We ran r2SCAN+rVV10 on a (010) slab of potassium trisulfide (K2S3) (space group Cmc21, orthorhombic) (K termination above K and 2 S) and found that its filled surface states above valence top is 0.28 eV and its tensile surface stress averaged over directions is 0.1 N/m.
When the (110) surface of AlTaO4 (space group Pbcn) (ending in O over Al, from the bulk band edges) is calculated with r²SCAN, the electron affinity is 3.88 eV.
When a nearest-neighbor Si_Hf–F_i pair in monoclinic hafnium oxide is calculated with HSE06 (remark: Si_Hf–F_i can rearrange into a lower defect), the metastable transition level above valence band (-1/-2) is 5.41 eV and the metastable transition level below conduction band (-1/-2) is 0.28 eV.
We ran r²SCAN on the (10-10) surface of CaRu2O6 (space group P-31m) (ending in 2 O over Ru, from the bulk band edges) and found that its ionization potential is 6.92 eV.
When calcium oxide (CaO) is calculated with r²SCAN, the theoretical least direct gap is 4.57 eV. Measurements on CaO (Fm-3m) find a smallest direct gap of 7.08 eV (assigned to Γ though others put the least direct gap at X, at an unstated temperature).
When the (110) Ti5Si2P2 surface (space group Cmce, orthorhombic) (half a layer of Ti termination above Ti and Si) is calculated with r²SCAN, the tensile surface stress averaged over directions is 2.9 N/m.
When the (11-20) surface of Tb6FeSb2 (space group P-62m) (ending in Tb over 2 Tb and, on the other side, ending in 2 Tb over FeSb2) is calculated with r2SCAN+rVV10, the mean surface energy is 1.12 J/m² and the mean tensile surface stress averaged over directions is 1.0 N/m.
When the (103) stannite copper manganese tin selenide surface (space group I-42m, tetragonal) (half a layer of Cu termination above Se and Mn, from the bulk band edges) is calculated with r²SCAN, the electron affinity is 5.24 eV.
We ran HSE06 on Si vacancy in Bi2Si3O9 (space group P63/m) and found that its transition level above valence band (0/-2) is 1.95 eV, its transition level below conduction band (0/-2) is 3.14 eV, its transition level above valence band (-2/-4) is 3.03 eV and its transition level below conduction band (-2/-4) is 2.06 eV.
When the (010) AlYSi surface (space group Cmcm, orthorhombic) (half a layer of Al termination above Si) is calculated with r²SCAN, the tensile surface stress averaged over directions is 0.3 N/m.
We ran HSE06 on Au_i in AuAgBa4O6 (space group Cmcm, orthorhombic) (remark: further charges may be stable) and found that its transition level above valence band (+1/0) is 2.03 eV, its transition level below conduction band (+1/0) is 1.03 eV, its transition level above valence band (0/-1) is 2.12 eV and its transition level below conduction band (0/-1) is 0.94 eV.
When H_i in In2ZnTe3Se (space group P1, triclinic) is calculated with HSE06, the transition level above valence band (+1/-1) is 1.30 eV and the transition level below conduction band (+1/-1) is 0.34 eV.
We ran r2SCAN with HSE06 band edges on Ho_Cs in NH4CsF2 (space group Pnma, orthorhombic) (reservoirs: phases into which the host would decompose) (remark: further charges may be stable) and found that its formation energy with Fermi level at valence band top (charge +2) is -7.85 eV and its formation energy with Fermi level at valence band top (charge +1) is -2.26 eV.
We ran HSE06 on AgBaSeI (space group R-3m, rhombohedral) and found that its theoretical layer band gap is 2.55 eV.
We ran r²SCAN on migration of the Mg_Zn–Va_Zn pair in zinc oxide (ZnO) (2- charge state) and found that its migration barrier (within the (0 0 1) plane) is 1.00 eV, its top of the highest hop in which the guest moves is 0.91 eV and its upper bound on the migration barrier (in all three dimensions) is 1.27 eV.
We ran r²SCAN on the (111) fcc lanthanum surface (space group Fm-3m, cubic) (La termination above La) and found that its outer atoms move out from slab middle (La) is -0.12 Å.